corundum-type In2O3 (R-3c), at 2 GPa by PBE0@PBE => calculated E_gap 3.42 eV; vs observed: In2O3 (corundum type, R-3c) at ambient pressure: band gap 3.0 eV (approximate)
SnZnCdO4 (Pmma) by PBEsol => calculated E_gap 0.31 eV
Sn2ZnMgO6 (R3) by HSE06@PBE => calculated E_gap 3.79 eV
Al3B5N8 (Pm) by HSE06 => calculated E_gap 3.57 eV
TiTa2NbC4 (Cm), +3% biaxial strain in the (010) plane, other dimensions held by PBEsol => calculated E_gap 0.00 eV
W2ZnMgO8 (P2), at 8 GPa by B3LYP => calculated E_gap 4.74 eV
HfSSe (P3m1), +2% uniaxial strain along [11-20], other dimensions held by HSE06 (remark: doubtful: the step to a band edge, which was taken from another method's bands, may not hold here) => calculated E_gap 1.32 eV
TaLi2AsO6 (P4/m) by HSE06 => calculated E_gap 2.02 eV
TiNbCN (P4/mmm), on the lattice of HfNbCN by PBEsol => calculated E_gap 0.00 eV
Co3NiSi8 (Pm-3m), at 12 GPa by r2SCAN => calculated E_gap 0.00 eV
rock-salt indium nitride (Fm-3m), on the lattice of ScN by HSEsol => calculated E_gap 2.03 eV; vs observed: unstrained InN (P63mc): band gap 0.7 eV (300 K, direct)
MoRuCN (P6_3mc) by revTPSS => calculated E_gap 0.00 eV
SnZr2HfO8 (C222) by HSE06 => calculated E_gap 5.77 eV
Ir2Pd3 (Immm), +2.4% shear strain between [001] and [100] by PBEsol => calculated E_gap 0.00 eV
rock-salt NaBr (Fm-3m) by optB88-vdW => calculated E_gap 4.26 eV; vs observed: band gap 7.1 eV
AlBiO3 (I4/mcm) by HSE06@PBE => calculated E_gap 2.72 eV
Au3Be4Mg (R3) by WC => calculated E_gap 0.00 eV
IGZO (InGaZnO4) (R3m) by LDA => calculated E_gap 1.16 eV; vs observed: InGaZnO4 (R-3m): band gap 3.5 eV (single crystal)
Zr2HfC3 (P-3m1) by LDA => calculated E_gap 0.00 eV
Cd2ZnF2Br4 (I4/mmm) by PBE0@PBE => calculated E_gap 3.77 eV
Rh2CaP2 (I4/mmm) by PBE => calculated E_gap 0.00 eV
brannerite-type zinc metavanadate by r2SCAN+rVV10 => calculated E_gap 2.42 eV; vs observed: band gap 2.09 eV (powder, diffuse reflectance)
Hf2CaBaO6 (P4mm) by vdW-DF-cx => calculated E_gap 3.45 eV
CdMg5Te6 (C2), -1% uniaxial strain along [010] by r2SCAN => calculated E_gap 0.78 eV
cubic gallium nitride by HSE06+D3(BJ) => calculated E_gap 2.79 eV; vs observed: band gap 3.27 eV (zinc-blende, approximate value)
ZnPbSeTe (R3m) by HSE06@PBE => calculated E_gap 1.37 eV
Cd4Hg2Se3Te3 (P3m1) by PBEsol => calculated E_gap 0.00 eV
Cu2NbYSi4 (P4mm) by optB88-vdW => calculated E_gap 0.00 eV
NaCrSe2 (C2/m), at 3 GPa by mBJ (remark: not the ground state) => calculated E_gap 1.66 eV
NaCl-type lanthanum nitride, +1.2% uniaxial strain along [001] by PBEsol => calculated E_gap 0.00 eV
ilmenite-type zinc metagermanate by HSE06@PBE => calculated E_gap 4.28 eV
Nb2Mo2CN3 (P3m1) by PW91 => calculated E_gap 0.00 eV